TaTe2 (space group P63/mmc) was studied in optB88-vdW, where its cell volume per atom equals 28.5 Å³ per atom. Experiment gives TaTe2 (C2/m) a volume of 26.32 Å³/atom (diffraction). Within EAM (force field), Zr5CuPb3 (space group P63/mcm) (-1% biaxial strain in the (0001) plane) (remark: doubtful: it relaxed to a cell whose proportions differ from the given one's by over 8%) is found to have a cell volume per atom of 26.0 Å³ per atom. Within PBEsol, NbRh (space group P4/mmm) is found to have a cell volume per atom of 15.3 Å³ per atom. Experimentally, it has a volume of 15.38 Å³/atom (diffraction). Within PET-MAD-S 1.6 (machine-learned potential), L12 Nb3Si is found to have a cell volume per atom of 16.8 Å³ per atom. As measured, it has a volume of 18.79 Å³/atom (diffraction). Within r2SCAN, ZrW2HfO8 (space group P2/m) is found to have a cell volume per atom of 12.0 Å³ per atom. Within PBE, AlInZnO4 (space group R3m) is found to have a cell volume per atom of 11.6 Å³ per atom. Mo2WNb (space group Pm) was studied in PBE, where its cell volume per atom equals 16.4 Å³ per atom. Within rev-vdW-DF2, 1T-tin diselenide is found to have a cell volume per atom of 27.0 Å³ per atom. Experiment gives it a volume of 25.74 Å³/atom (diffraction). Within r2SCAN, AuIn4 (space group Ccce) (remark: doubtful) is found to have a cell volume per atom of 24.9 Å³ per atom. alpha-magnesium chloride was studied in r2SCAN+D4, where its cell volume per atom equals 22.3 Å³ per atom. In experiments on MgCl2 (R-3m), the volume is 21.88 Å³/atom (diffraction). Within BLYP, CuCo (space group P-6m2) is found to have a cell volume per atom of 12.1 Å³ per atom. Within LDA, ordered Sn0.5Ge0.5O (space group P4/nmm) is found to have a cell volume per atom of 15.2 Å³ per atom. Co3Pd (space group P4/mmm) was studied in EAM (force field), where its cell volume per atom equals 12.2 Å³ per atom. NbP2 (niobium diphosphide) (space group C2/m) was studied in PBEsol, where its cell volume per atom equals 15.6 Å³ per atom. Within PBE, ordered In0.5Al0.5P (space group P-4m2) is found to have a cell volume per atom of 23.4 Å³ per atom. Within PBEsol, ordered NiSi0.25Ge0.75 (space group Pm) (+3% biaxial strain in the (100) plane) is found to have a cell volume per atom of 13.2 Å³ per atom.